| Compound | Symmetry | System | experiment | Functional | Remark | Calculated band gap E_g [eV] |
|---|---|---|---|---|---|---|
| monoclinic Sr2Ge4Sb3As | Cm, monoclinic | - | - | HLE16 | - | 0.21 |
| trigonal Hf2CN4 | P-3m1, trigonal | - | - | GW (G0W0 from r2SCAN) | - | 3.58 |
| TaMoRhPt | Pmmm | - | - | WC | - | 0.00 |
| monoclinic PtTeF2 | P21/m, monoclinic | - | - | evGW@r2SCAN | - | 2.13 |
| cubic ZrRu2Si | Fm-3m, cubic | -3% strain along [001], no Poisson relaxation | - | LC-ωPBE | - | 4.90 |
| Nb2Au | P-1 | - | - | HSE06 | - | 0.00 |
| tetragonal BaGa3In | I4mm, tetragonal | - | - | HISS | - | 0.00 |
| Rb2AuBr | R3m | - | - | mTASK | - | 5.40 |
| HfNiCuIn | F-43m | - | - | HISS | - | 0.00 |
| monoclinic LaYLuF3Br6 | Cm, monoclinic | - | - | DD-r2SCANH | - | 6.42 |
| InAlCl6 | C2 | -0.5% biaxial strain in the (001) plane | - | M06-SX | - | 5.76 |
| trigonal YScAlN3 | P3m1, trigonal | uniaxial [1-100] strain of +0.8% | - | HSE06 | - | 1.35 |
| NaSr2NSe | P4/mmm | - | - | CAM-B3LYP | - | 3.68 |
| chalcopyrite magnesium silicon nitride | - | - | MgSiN2 (Pna21): band gap 5.6 eV (X-ray emission and absorption) | HSE06 | - | 4.75 |
| tetragonal AgZnPO4 (silver zinc phosphate) | I-4, tetragonal | -1.6% biaxial strain parallel to (001) | - | HSE06 | - | 3.82 |
| InAlTe3 | P21/m | - | - | SOGGA | - | 0.36 |
| NaCl-type strontia | - | uniaxial [110] strain of +1% | unstrained SrO (Fm-3m): band gap 5.7 eV | DD-PBE0 | - | 5.53 |
| triclinic Au2Tl2I3Br5 | P1, triclinic | +3% biaxial strain parallel to (001) | - | DD-r2SCANH | - | 1.48 |
| cubic ZrPtCuAl | F-43m, cubic | - | - | HSE06 | - | 0.00 |
| cubic WMnNiAl | F-43m, cubic | - | - | HSE06 | - | 0.00 |
| orthorhombic V2Co3Ni | Cmmm, orthorhombic | under an applied pressure of 5 GPa | - | r2SCAN | - | 0.00 |
| YTi2Mn3 | P4/mmm | on the lattice of YTi2Ru3 | - | r2SCAN | doubtful | 0.00 |
| BaBiO2Br | I4mm | on the lattice of BaBiO2I | - | r2SCAN | - | 2.19 |
| hexagonal FeAl2Si | P63/mmc, hexagonal | - | - | r2SCAN | - | 0.00 |